Q: What does DFT-HSE06 give for monoclinic CaAl3Ge (space group Cm, no. 8) (on the lattice of CaGa3Ge)?
A: The D(E) averaged from about 0.2 eV below to about 0.2 eV above EF is 0.251 states/eV per atom.

Q: What does DFT-PBEsol give for cubic Cu6SnSb (space group Fm-3m, no. 225)?
A: The cell volume per atom is 14.0 Å³ per atom.

Q: What does DFT-PBEsol give for tetragonal TiAlC (space group P4/nmm, no. 129) (remark: without LO-TO splitting)?
A: The ω_max(Γ) is 686 1/cm.

Task: estimate the DFT-r2SCAN result for trigonal YAlWO6 (space group P312, no. 149).
Answer: calculated lowest direct bandgap 3.699 eV

Q: What does DFT-HSE06 give for cubic ordered Na0.25Li0.75Cl0.75Br0.25 (space group Pm-3m, no. 221)?
A: The calculated band-gap energy is 6.94 eV.

Q: What does DFT-r2SCAN give for Ti2InAlC (space group P4/mmm) (on the lattice of Sc2InAlC)?
A: The out-of-plane (c-axis) ρλ product is 11.45 10⁻¹⁶ Ω m².

Task: estimate the DFT-r2SCAN result for rhombohedral Gd2O3 (space group R-3c, no. 167).
Answer: magnetic moment per atom 2.80 μB/atom

Q: What does PET-OMat-S (machine-learned potential) give for rhombohedral KSrP (space group R-3m, no. 166)?
A: The elastic constant C44 is 16.29 GPa, the ν_VRH is 0.275, the longitudinal sound speed in the polycrystalline material is 4.165 km s⁻¹, the transverse sound velocity vt of the polycrystalline aggregate is 2.322 km s⁻¹ and the Debye temperature ΘD from the average sound velocity is 236.1 K.

Q: What does DFT-PBEsol give for orthorhombic Nb6Cu3Ag (space group Amm2, no. 38) (-1.5% biaxial strain in the (010) plane) (remark: without LO-TO splitting)?
A: The ω_max(Γ) is 260 1/cm.

Q: What does r²SCAN+D3(BJ) give for rhombohedral CIN (space group R3m, no. 160) (remark: without LO-TO splitting)?
A: The ω_max(Γ) is 2220 1/cm.
When it is measured, the highest zone-centre phonon is 2172 cm⁻¹ (78 K, Raman).

Task: estimate the M06 result for tetragonal Li2HgBr4 (space group I-42m, no. 121).
Answer: calculated lowest direct bandgap 4.306 eV

Task: estimate the DFT-PBEsol result for HfTi3Ga4Sb4 (space group I4mm).
Answer: calculated band-gap energy 0.00 eV

Q: What does DFT-r2SCAN give for orthorhombic YAlO3 (space group Pnma, no. 62) (at 3 GPa)?
A: The maximum distance from Y to its first-shell neighbors is 2.570 angstrom and the relative change in volume ΔV/V0 is -1.388 %.

Q: What does DFT-PBEsol give for monoclinic ordered Si0.5Sn0.25Ge0.25 (space group Cc, no. 9) (-2% uniaxial strain along [001]) (remark: without LO-TO splitting)?
A: The ω_max(Γ) is 492 1/cm.

Task: estimate the DFT-PBEsol result for orthorhombic Ti2Si3C5 (space group Imm2, no. 44).
Answer: Debye temperature ΘD from the average sound velocity 760.4 K

Task: estimate the rev-vdW-DF2 result for monoclinic Ta10CoIr (space group C2/m, no. 12) (remark: doubtful: it includes the strain energy of another functional's geometry).
Answer: enthalpy of formation -0.14 eV atom⁻¹

Task: estimate the PET-MAD-S 1.6 (machine-learned potential) result for orthorhombic NbWVC3 (space group Amm2, no. 38).
Answer: enthalpy of formation -0.30 eV atom⁻¹

Task: estimate the DFT-PBEsol result for rhombohedral ordered RbIBr0.5Cl1.5 (space group R3m, no. 160).
Answer: bulk modulus B 11 GPa

Task: estimate the DFT-HSE06 result for tetragonal Ba2GeO4 (space group I4/mmm, no. 139) (+2% uniaxial strain along [001], other dimensions held).
Answer: calculated band-gap energy 4.08 eV

Task: estimate the PET-OMAD-S (machine-learned potential) result for rock-salt InN (-2.4% biaxial strain in the (110) plane).
Answer: energy relative to the unstrained structure 16.85 meV/atom and ⟨σ∥⟩ (tension positive) -9.128 GPa

Task: estimate the DFT-r2SCAN result for Ca3W2N6 (space group I4/mmm).
Answer: cell volume per atom 13.5 Å³ per atom

Q: What does vdW-DF2 give for orthorhombic Hf2TiRh3Ni2B (space group Amm2, no. 38)?
A: The cell volume per atom is 14.8 Å³ per atom.

Q: What does DFT-HSE06 give for tetragonal Pt2Cu (space group I4/mmm, no. 139)?
A: The cell volume per atom is 14.1 Å³ per atom.

Q: What does DFT-HSE06 give for chalcopyrite ZnSiSb2 (+1% biaxial strain in the (100) plane, other dimensions held) (remark: without LO-TO splitting)?
A: The ω_max(Γ) is 343 1/cm.

Q: What does PET-OMat-S (machine-learned potential) give for trigonal Rh3CoGa2 (space group P-3m1, no. 164)?
A: The bulk modulus B is 184 GPa.

Q: What does DFT-PBEsol give for hexagonal ZrCuSn (space group P6_3mc, no. 186)?
A: The elastic constant C33 is 165.4 GPa, the elastic constant C44 is 80.64 GPa, the ν_VRH is 0.256, the longitudinal sound speed in the polycrystalline material is 5.046 km s⁻¹, the transverse sound velocity vt of the polycrystalline aggregate is 2.888 km s⁻¹ and the Debye temperature ΘD from the average sound velocity is 362.7 K.

Q: What does PBEsol+D3 give for orthorhombic CsBrF2 (space group Pnnm, no. 58) (remark: doubtful: it relaxed to a cell whose proportions differ from the given one's by over 8%)?
A: The cell volume per atom is 26.6 Å³ per atom.

Q: What does PET-OMAD-S+D3(BJ) (machine-learned potential) give for tetragonal KAlTe2 (space group I4/mcm, no. 140)?
A: The cell volume per atom is 28.7 Å³ per atom.

Q: What does MS0 give for InGaPSb (space group Pmm2) (+1% biaxial strain in the (100) plane)?
A: The cell volume per atom is 27.7 Å³ per atom.

Task: estimate the r²SCAN+D3(BJ) result for trigonal HfSn2S6 (space group P-31m, no. 162).
Answer: wavenumber of the lowest-lying optical phonon at the Brillouin zone centre (negative if imaginary) 29.86 1/cm

Q: What does EAM (force field) give for hexagonal Ti2AgCuAl2 (space group P-6m2, no. 187) (remark: doubtful: it relaxed to a cell whose proportions differ from the given one's by over 8%)?
A: The polycrystalline shear modulus in the Voigt-Reuss-Hill approximation is 20.86 GPa, the E_Hill is 57.92 GPa, the elastic constant C11 is 117.8 GPa, the elastic constant C12 is 73.72 GPa, the elastic constant C13 is 54.16 GPa and the elastic constant C33 is 185.9 GPa.

Task: estimate the DFT-r2SCAN result for monoclinic FrAgCu2Se2 (space group C2/m, no. 12) (-1% biaxial strain in the (010) plane) (remark: without LO-TO splitting).
Answer: ω_max(Γ) 326 1/cm